| Compound | Space group | System | Functional | Calculated electronic band gap [eV] | experiment |
|---|---|---|---|---|---|
| strontium gold gallium nitride SrAuGaN | P4/nmm, #129 | - | DFT-HSE06 | 0.00 | - |
| ordered Sn₀.₇₅Ge₀.₂₅O | I4mm, #107 | - | rVV10 | 0.63 | - |
| KTaF₆ (potassium hexafluorotantalate) | P4₂/mcm, #132 | - | GW (G₀W₀@HSE06) | 11.67 | - |
| Na₂Rb₂SeTe | P4mm, #99 | - | r2SCAN+D3(BJ) | 2.51 | - |
| cobalt zinc gallium silicide Co₆ZnGaSi₄ | P6/mmm, #191 | - | HSE12s | 0.00 | - |
| GaInSSe | Cm, #8 | biaxially strained by -1.5% in the (001) plane | MN15 | 3.45 | - |
| In₅P₃AsSb | Cm, #8 | biaxially strained by +2.25% in the (001) plane | evGW@r2SCAN | 0.46 | - |
| V₆Mo₃MnCr₂ intermetallic | Cmmm, #65 | uniaxial [010] strain of +2.4%, laterally clamped | HSE12s+SOC | 0.00 | - |
| beryllium mercury zinc sulfide Be₃Hg₂ZnS₆ | P3m1, #156 | biaxially strained by -3.6% in the (0001) plane | PBEsol+D3 | 0.00 | - |
| MoSSe | P2₁/m, #11 | with the lattice vectors of ZrSSe | DFT-HSE06 | 0.00 | MoSSe (Janus 1H monolayer, P3m1): optical gap 1.75 eV (monolayer, 77 K, photoluminescence) |
| Mn8N | Fm-3m | - | DFT-HSE06 | 0.00 | - |
| SrO (strontium oxide) | P6₃/mmc, #194 | initial space group P63/mmc | DFT-HSE06 | 3.93 | SrO (Fm-3m): band gap 5.8 eV |
| scandium aluminum nitride ScAl₂N₃ | P6̄m2, #187 | - | DSH | 4.05 | - |
| CsMgAgS2 | Cmme | -3% biaxial strain in the (010) plane | r2SCAN+D3(BJ)-ATM+SOC | 2.52 | - |
| La3YBi4 | Cmmm | +6.75% shear strain between [100] and [001] | DFT-HSE06 | 0.00 | - |
| hafnium zirconium vanadium nitride Hf₃ZrV₂N₆ | P6̄m2, #187 | with the lattice vectors of Hf₃ZrNb₂N₆ | DFT-r2SCAN | 0.00 | - |
| ordered Mg₀.₂₅Zn₀.₇₅O | Pmmm, #47 | - | DFT (LDA) | 1.43 | Mg0.25Zn0.75O (alloy, wurtzite, P63mc): band gap 3.8 eV (film, 300 K, optical absorption) |
| ordered Sc₀.₅Al₀.₅N | I4₁/amd, #141 | - | GLLB-SC | 2.58 | - |
| PdRh₂Pt intermetallic | I4̄m2, #119 | - | TM | 0.00 | - |
| strontium lutetium oxide Sr₃Lu₄O₉ | R3, #146 | - | Hartree-Fock | 12.97 | - |
| Cd2GeTe4 | I-4 | - | r2SCAN+rVV10 | 0.91 | - |
| barium strontium calcium oxide BaSrCa₂O₈ | C2/m, #12 | - | GW (G₀W₀@r2SCAN) | 5.25 | - |
| Hg₂Mg₂SeS₃ | Pm, #6 | - | M06-SX | 2.00 | - |
| LaInO₃ (lanthanum indate) | P6₃/mmc, #194 | uniaxial strain ε = -2% along [112̄0] | DD-PBE0 | 4.27 | - |